HgCd2MgS4 [No. 121], +1.6% uniaxial strain along [100] / hybrid DFT (HSE06) / calculated smallest direct gap: 2.193 eV / median energy of the optical transitions: 7.016 eV / energy relative to the unstrained cell: 0.572 meV/atom / uniaxial stress, positive in tension: 0.495 GPa
C28H24N2O4S4 [No. 2] / revPBE0 / calculated smallest direct gap: 2.635 eV
YAgS2O8 [No. 12] / WC / calculated smallest direct gap: 3.780 eV
Au2Ca2STeF2 [No. 99] / rev-vdW-DF2 (remark: doubtful: the gap is so narrow that the bands may be crossed or inverted) / calculated smallest direct gap: 0.213 eV
Pb5S2SeTe2 [No. 107], at 6 GPa / hybrid DFT (HSE06) / calculated smallest direct gap: 0.236 eV
C7H10NO5P [No. 2] / N12 / calculated smallest direct gap: 3.665 eV
InS [Pnnm], -1.5% uniaxial strain along [100] / hybrid DFT (HSE06) / calculated smallest direct gap: 2.646 eV / hole mass (harmonic mean over directions): 0.616 m_e / energy relative to the unstrained cell: 0.297 meV/atom / uniaxial stress, positive in tension: -0.193 GPa; vs measured: unstrained InS (orthorhombic, Pnnm): smallest direct gap = 2.58 eV (single crystal, 10 K, optical absorption)
ordered Ga0.875Al0.125S [No. 156], +2% biaxial strain in the (0001) plane, other dimensions held / r2SCAN+D3(BJ) / calculated smallest direct gap: 1.777 eV
LaTaN2O [Fmmm], +1.5% uniaxial strain along [100] / mBJ / calculated smallest direct gap: 1.357 eV; vs measured: unstrained LaTaN2O (alloy, Imma): band gap = 2.0 eV (optical measurement)
SrPbMo2O8 [I-4], +1.6% uniaxial strain along [001], other dimensions held / GLLB-SC / calculated smallest direct gap: 5.257 eV
ZrMgLiNaSe4 [No. 10], -1.5% uniaxial strain along [100] / vdW-DF-cx / calculated smallest direct gap: 0.513 eV
IrSnTe [P21/c] / sX-LDA / calculated smallest direct gap: 0.650 eV / median energy of the optical transitions: 2.737 eV
SbAs5S3Se6 [No. 8], -3% uniaxial strain along [100] / HSE06+D3(BJ) / calculated smallest direct gap: 0.904 eV
BeZnSeTe [Pmm2], -1% biaxial strain in the (010) plane / hybrid DFT (HSE06) / calculated smallest direct gap: 2.233 eV
In7P5As2 [No. 119] / hybrid DFT (HSE06) / calculated smallest direct gap: 1.058 eV
SiH8 [I-4m2], at 1 GPa / evGW@r2SCAN / calculated smallest direct gap: 12.07 eV
WZn3N4 [No. 121] / HSE12s / calculated smallest direct gap: 3.671 eV
SnGe4SiN8 [No. 6], +5.4% shear strain between [100] and [010] / HSE06@PBE / calculated smallest direct gap: 3.337 eV
Zn3SSeTe [No. 44], +3% uniaxial strain along [010] / GLLB-SC / calculated smallest direct gap: 1.839 eV
Be2F3I [No. 8] / HSE06+D3 / calculated smallest direct gap: 6.111 eV
C2H10N2OSe3W [P21/c], on the lattice of C2H10N2OS3W / HSE06+D3 / calculated smallest direct gap: 2.784 eV
Pb2Zn2KRb3 [No. 6] / CAM-B3LYP / calculated smallest direct gap: 2.913 eV
TlNbF8 [Amm2] / hybrid DFT (HSE06) / calculated smallest direct gap: 4.306 eV
GeSi13 [No. 8], +1.6% uniaxial strain along [010] / DFT (r2SCAN) / calculated smallest direct gap: 0.957 eV